Computed values

Formula; Space group; Method; Mean atomic volume [Å3/atom]; lab value
Ga4SSe2Te; P3m1, No. 156; PBE+D3; 25.6; -
Ni4Pd; C2/m, No. 12; MACE-MPA-0 (machine-learned potential); 12.0; -
Al14NiPt; Cmmm, No. 65; PET-OMat-S (machine-learned potential); 15.5; -
fcc rhodium; -; MACE-MPA-0 (machine-learned potential); 14.1; volume 13.75 Å³/atom (diffraction)
auricupride (AuCu3); -; EAM (force field); 13.2; volume 13.08 Å³/atom (diffraction)
chalcopyrite silver gallium sulfide; -; r2SCAN; 21.5; volume 21.30 Å³/atom (diffraction)
C2Zr3; R-3c, No. 167; PBEsol; 15.1; -
HfO8TiV2; Cm, No. 8; PBE; 12.3; -
GeSi7Sn4; Cm, No. 8; PET-MAD-S 1.6 (machine-learned potential); 24.9; -
SiGe3O8; P3m1; SevenNet-l3i5 (machine-learned potential); 20.2; -
CuPt-ordered InP0.5As0.5; R3m, No. 160; SevenNet-l3i5 (machine-learned potential); 28.0; -
titanium dioxide; P6_222, No. 180; r2SCAN; 19.8; TiO2 (P42/mnm): volume 10.41 Å³/atom (diffraction)
tungsten mononitride; P6_3mc, No. 186; PBEsol; 11.5; WN (P-6m2): volume 10.23 Å³/atom (diffraction)
Cd4SSe2Te; Pmm2, No. 25; r2SCAN; 29.4; -
rock-salt niobium carbide; -; PBEsol; 11.0; volume 11.16 Å³/atom (diffraction)
Pd2PtAu2Ag; Amm2; PET-OMat-S (machine-learned potential); 16.6; -
bismuth telluride; R-3m, No. 166; LDA; 33.2; volume 33.87 Å³/atom (diffraction)
AlGaO3; R3c, No. 161; PET-OMat-S+D3(BJ) (machine-learned potential); 9.2; -
magnesium metasilicate; C2/m, No. 12; rigid-ion Morse (force field); 10.2; MgSiO3 (Pbca): volume 10.41 Å³/atom (diffraction)
Al2CS; R3m, No. 160; PBEsol; 15.3; -
beta-potassium bismuth sulfide; -; PBEsol+D3(BJ); 25.9; volume 27.18 Å³/atom (293 K, diffraction)
BiSbSeTe2; P2/m, No. 10; r2SCAN+D3(BJ); 31.9; -
Al2LiNaS4; P3m1, No. 156; PBE; 22.1; -
Mg2PtSi; P6_3/mmc, No. 194; PET-OMat-S (machine-learned potential); 17.2; volume 16.73 Å³/atom (diffraction)
Al5Ga2InSe5Te3; Pm, No. 6; MACE-MPA-0+D3(BJ) (machine-learned potential); 27.4; -
AlVO4; I-4m2; PBE; 10.5; -
Ti; Im-3m; PBEsol; 16.4; volume 17.68 Å³/atom (298 K, diffraction)
cubic KBH4; F-43m; MACE-MPA-0 (machine-learned potential); 12.7; KBH4 (P42/nmc): volume 12.01 Å³/atom (diffraction)
wurtzite ZnS; P63mc; PBEsol; 19.2; volume 19.81 Å³/atom (diffraction)
Al2As2Ga2PSb; Cm, No. 8; GFN1-xTB (tight binding); 23.5; -
BaI4O2Sr3; Cm, No. 8; PBE; 34.3; -
Al2LaO6Y; P4/mmm, No. 123; PBEsol; 10.3; -